DFT results

CdZn₃Se₂Te₂ (P4̄m2, #115) by Stillinger-Weber (force field) → bulk modulus B 61 GPa
W₂SeTe₃ (P6̄m2, #187) by DFT (LDA) → bulk modulus B 57 GPa
Zn₅Se₂Te₃ (Cm, #8) by SevenNet-0 (machine-learned potential) → bulk modulus B 47 GPa
MoTiCN (P4/mmm, #123) by PET-OMat-S (machine-learned potential) → bulk modulus B 284 GPa
zincblende gallium monoarsenide (F4̄3m, #216) by DFT (LDA) → bulk modulus B 75 GPa [expt.: bulk modulus 74.8 GPa (zincblende)]
Ge₃N₄ (trigermanium tetranitride) (I4̄3d, #220) by DFT (LDA) → bulk modulus B 204 GPa [expt.: Ge3N4 (Fd-3m): bulk modulus 254 GPa (room-temperature compression curve)]
ZrGeO₄ (zirconium orthogermanate) (Pmn2₁, #31) by MACE-MPA-0+D3(BJ) (machine-learned potential) → bulk modulus B 201 GPa [expt.: ZrGeO4 (I41/a): bulk modulus 238 GPa (high-pressure angle-dispersive powder X-ray diffraction)]
Al₃AsS₃ (R3m, #160) by MACE-MPA-0 (machine-learned potential) → bulk modulus B 35 GPa
HfFeCo3Ni3 (P4mm) by PET-OMat-S (machine-learned potential) → bulk modulus B 173 GPa
α-stannous sulfide (Pnma, #62) by r2SCAN+rVV10 → bulk modulus B 32 GPa [expt.: bulk modulus 36.6 GPa (synchrotron powder XRD under pressure)]
ScTaCl₈ (P2, #3) by PET-OMat-S+D3(BJ) (machine-learned potential) → bulk modulus B 12 GPa
In₂AuSb₃ (Cc, #9) by PET-OMat-S (machine-learned potential) → bulk modulus B 40 GPa
Pt (platinum) (Fm3̄m, #225) by DFT-PBEsol → bulk modulus B 291 GPa [expt.: bulk modulus 278.3 GPa (298 K, isothermal)]
SrAgSeCl (P4/nmm, #129) by DFT-PBE → bulk modulus B 38 GPa
wurtzite AlAs (P63mc) by SevenNet-l3i5+D3(BJ) (machine-learned potential) → bulk modulus B 73 GPa [expt.: AlAs (F-43m): bulk modulus 74 GPa (X-ray diffraction in a diamond anvil cell)]
Ga₄Al₂NAs₅ (P3m1, #156) by GFN1-xTB (tight binding) → bulk modulus B 65 GPa
cubic perovskite CaNbO3 (Pm-3m) by DFT-PBE → bulk modulus B 180 GPa
CaPbHf₂O₆ (P4/mmm, #123) by DFT-PBEsol → bulk modulus B 179 GPa
BiNbO₄ (bismuth orthoniobate) (Cmmm, #65) by DFT-PBEsol → bulk modulus B 164 GPa
cristobalite-like boron orthophosphate by DFT-PBE → bulk modulus B 58 GPa [expt.: bulk modulus 56 GPa (powder, high-pressure X-ray diffraction)]
CaY₆Li (P6̄m2, #187) by PET-OMAD-S (machine-learned potential) → bulk modulus B 30 GPa
InAlPAs (Pmm2) by DFT-PBEsol → bulk modulus B 70 GPa
InGaPSb (R3m, #160) by PET-OMat-S (machine-learned potential) → bulk modulus B 50 GPa
ilmenite potassium metaantimonate by DFT (LDA) → bulk modulus B 80 GPa